- wurtzite GaN in P63mc: r²SCAN-L (remark: without LO-TO splitting) highest-frequency Γ mode without LO–TO splitting 672 1/cm; vs experiment: highest zone-centre phonon = 692 cm⁻¹ (300 K, inelastic x-ray scattering)
- SrHI3O9 in P21/c: RPBE (remark: it relaxed far from the starting structure) V/N 18 A^3/atom
- monoclinic Cu3KS2 in No. 12: MS2 E_f -0.4 eV atom⁻¹
- CaZn2 in Imma: HSEsol V/N 21 A^3/atom
- BaCuTeF in P4/nmm: DFT (PBE) length of lattice vector a 4.434 Å, cell length c 9.528 Å; vs experiment: a = 4.43, c = 9.371 Å (cell quoted from ICSD entry 245624)
- hexagonal Sc5Si3 in No. 193: HSEsol length of lattice vector a 7.819 Å, cell length c 5.772 Å; vs experiment: a = 7.861, c = 5.812 Å (Mn5Si3 type)
- rhombohedral FeBiO3 in No. 161: optB88-vdW E_f -1.4 eV atom⁻¹
- triclinic LiAlPO5H in No. 2: BLYP length of lattice vector a 5.119 Å, b 5.284 Å, cell length c 7.191 Å, interaxial angle alpha 106.60 deg, unit-cell angle β 109.30 deg, γ 97.82 deg; vs experiment: a = 5.18, b = 7.15, c = 5.04 Å (triclinic montebrasite, structure determination from earlier work, on the paper's own axes)
- orthorhombic perovskite HfSrO3 in No. 62: revPBE+D3 length of lattice vector a 5.816 Å, b 8.185 Å, cell length c 5.778 Å; vs experiment: a = 4.069 Å (perovskite, pseudocubic cell, on the paper's own axes)
- monoclinic TaCl3 in No. 12: PBE0 length of lattice vector a 6.237 Å, b 9.856 Å, cell length c 7.150 Å, unit-cell angle β 99.94 deg
- γ-CuBr in No. 216: revPBE bulk modulus B 36 GPa; vs experiment: bulk modulus = 36.6 GPa (powder, high-pressure neutron diffraction)
- L12 Pd3La in No. 221: RPBE length of lattice vector a 4.275 Å; vs experiment: a = 4.234 Å (diffraction)
- trigonal Cu2BaGeS4 in No. 152: HSEsol computed Eg^dir 2.53 eV; vs experiment: band gap = 2.47 eV (powder)
- CaSi2B2O8 in Pnma: HSE06+D3 V/N 10 A^3/atom; vs experiment: volume = 10.46 Å³/atom (diffraction)
- trigonal Cd2EuP2 in No. 164: revPBE spin contribution to the Eu magnetic moment 6.79 μB
- trigonal PtSe2 in No. 164: RPBE (remark: it relaxed far from the starting structure) V/N 33 A^3/atom; vs experiment: volume = 20.18 Å³/atom (diffraction)
- TbN in Fm-3m: r²SCAN+rVV10 bulk modulus B 175 GPa; vs experiment: bulk modulus = 176 GPa (high-pressure X-ray powder diffraction to 43 GPa)
- EuRu4Sb12 in Im-3: HSEsol spin contribution to the Eu magnetic moment 6.96 μB
- kesterite-type SnZnCu2S4, on the r2SCAN structure: PBEsol-1/2 computed band gap 1.1 eV
- monoclinic Ti5Sr2Ba3O15 in No. 12: PBE+D3 optical permittivity ε_opt 6.51
- langasite-type TaGa3Sr3Si2O14: r²SCANh E_f -2.9 eV atom⁻¹
- huntite-type GdFe3B4O12: HSE06+D3 G_iso 60.7 GPa, effective isotropic Young modulus Y 164 GPa, orientation-averaged Poisson's ratio 0.354, elastic constant C11 350 GPa, elastic constant C12 197 GPa, elastic constant C13 114 GPa
- zircon-type YAsO4 in I41/amd: B3LYP E_f -2.6 eV atom⁻¹
- fluorite-type Ga2Au: PBE+D3 G_iso 16.8 GPa, effective isotropic Young modulus Y 47.1 GPa, orientation-averaged Poisson's ratio 0.402, elastic constant C11 94.3 GPa, elastic constant C12 73.5 GPa, elastic constant C13 73.5 GPa